DFT-HSE06 predicts that FePd7 (space group Fm-3m) has a volume of 14.7 Å³/atom. WC gives α-PbO2-type GeO2 (space group Pbcn) ((001) biaxial strain, ε = +1.5%) a computed band gap of 1.81 eV. Experimentally, unstrained GeO2 (rutile, P42/mnm) has a band gap of 4.68 eV. DFT-r2SCAN gives Sn3Pb5O12 (space group P1) ((001) biaxial strain, ε = +1%) (remark: doubtful) a static dielectric constant of 24.6. DFT-HSE06 gives LaAuPdGe2 (space group I-4m2) (remark: doubtful: it includes the strain energy of another functional's geometry) a formation energy of -0.84 eV/atom. DSH gives InAl3Ga3P4Sb3 (space group Cm) (+1.5% biaxial strain in the (001) plane) a computed band gap of 0.97 eV. DFT-r2SCAN gives KAg3SnSe4 (space group P-43m) a formation energy of -0.39 eV/atom. PET-MAD-S 1.6 (machine-learned potential) predicts that MgAs2 (space group I4122) has a formation energy of -0.41 eV/atom. PET-OMat-S (machine-learned potential) gives InB3N4 (space group P-43m) a formation energy of -0.22 eV/atom. DFT-PBEsol predicts that BeBiO3 (space group R3) has a volume of 12.6 Å³/atom. DFT-r2SCAN predicts that KRbLi2Cd2O4 (space group Cm) has a hole mass (harmonic mean over directions) of 1.070 m_e, a highest zone-centre vibration of the computed cell of 512.1 cm⁻¹ and an energy of mixing from RbLiCdO2 and KLiCdO2 in the P3m1 structure of 4.507 meV/atom. DFT-PBEsol predicts that LaYAuZn (space group F-43m) has a lowest optical phonon at the zone centre (negative if imaginary) of 60.12 cm⁻¹. DFT-HSE06 gives NaCl-type HgSe a volume of 23.5 Å³/atom. Measurements on HgSe (F-43m) find a volume of 27.98 Å³/atom (diffraction). DFT-PBEsol gives ordered CdPbS0.5Se1.5 (space group P3m1) (remark: without LO-TO splitting) a highest zone-center phonon of 217 cm-1. DFT-PBEsol gives ordered Mg0.5Hg0.5BeTe2 (space group P3m1) a lowest optical phonon at the zone centre (negative if imaginary) of 18.77 cm⁻¹. LDA (VWN) predicts that MgCaO2 (space group Pmmn) has a computed smallest direct gap of 4.209 eV. optB88-vdW predicts that Sr2CuO3 (space group Immm) has a density of states within about 0.2 eV of the Fermi level of 0.120 states/eV per atom.